With r²SCAN, we obtain for monoclinic Nb₇LaO₁₂ in P2₁/c a formation energy of -2.8 eV atom⁻¹.
With r²SCANh, we obtain for half-Heusler PbPdZr a formation energy of -0.7 eV atom⁻¹.
Calculations on orthorhombic CoFeB in Fmmm with r²SCAN yield a formation energy of -0.2 eV atom⁻¹.
With HSE, we obtain for rhombohedral Sn₃MnNa₂O₈ in R3m a formation energy of -1.7 eV atom⁻¹.
Calculations on half-Heusler MgLiSb with r²SCAN+rVV10 yield a formation energy of -0.7 eV atom⁻¹.
Calculations on rhombohedral SnGd₄Se₃ in R-3m with HSE yield a formation energy of -1.6 eV atom⁻¹.
In experiments on Mo2N (I41/amd), the formation enthalpy is -81.89 kJ/mol, or -0.2829 eV/atom (powder, 298 K, combustion calorimetry). With r²SCAN, we obtain for Mo2N in I41/amd a formation energy of -0.3 eV atom⁻¹.
Calculations on rhombohedral VTiH₄ in R-3m with GGA-PBEsol yield a formation energy of -0.4 eV atom⁻¹.
With r²SCAN, we obtain for tetragonal Ni₂Fe₅ in I4/mmm a formation energy of 0.0 eV atom⁻¹.
With r²SCAN, we obtain for Mn6CoRu in Cmmm (no spin) a formation energy of 0.5 eV atom⁻¹.
With r²SCAN, we obtain for betaII-lithium iron silicate a formation energy of -2.4 eV atom⁻¹.
Calculations on rhombohedral Ba₃NaSbO₆ in R-3c with r²SCAN yield a formation energy of -2.5 eV atom⁻¹.
With r²SCAN+rVV10, we obtain for tetragonal Cd₂GeSiP₄ in I-4 a formation energy of -0.2 eV atom⁻¹.
With r²SCAN+rVV10, we obtain for tetragonal Ag₄LiF₅ in I4 a formation energy of -1.6 eV atom⁻¹.
Calculations on rhombohedral Pt₃Na₄O₈ in R-3m with r²SCAN yield a formation energy of -1.2 eV atom⁻¹.
Calculations on tetragonal CoSrN in P4₂/mmc with r²SCAN yield a formation energy of -0.6 eV atom⁻¹.